Simulation summary

- cubic AlCr5Se8 in No. 216: DFT (r2SCAN) incompressibility 77 GPa
- monoclinic SrP5 in No. 11: DFT (r2SCAN) incompressibility 38 GPa
- tetragonal La4FeRu3As4O4 in No. 111: DFT (r2SCAN) incompressibility 100 GPa
- Y6Zn5Ga in Cmmm: DFT (r2SCAN) incompressibility 67 GPa
- triclinic FeV5O12 in No. 1: r2SCAN+U incompressibility 68 GPa
- hexagonal CaPt3AuB in No. 191: DFT (r2SCAN) incompressibility 162 GPa
- C4H3Cl4O4Rb in P-1: r2SCAN+rVV10 incompressibility 14 GPa
- tetragonal Sc5MgCo4 in No. 123: DFT (r2SCAN) incompressibility 79 GPa
- Ba3In4Bi4 in Immm: r2SCAN+rVV10 incompressibility 34 GPa
- rhombohedral MgAlC in No. 166: r2SCAN+rVV10 incompressibility 101 GPa
- tetragonal Al2Te5 in No. 87: r2SCAN+rVV10 incompressibility 23 GPa
- hexagonal molybdenum diboride in No. 194: DFT (r2SCAN) incompressibility 312 GPa [measured: MoB2 (R-3m): bulk modulus 314 GPa (powder, synchrotron XRD in diamond anvil cell to 24.1 GPa)]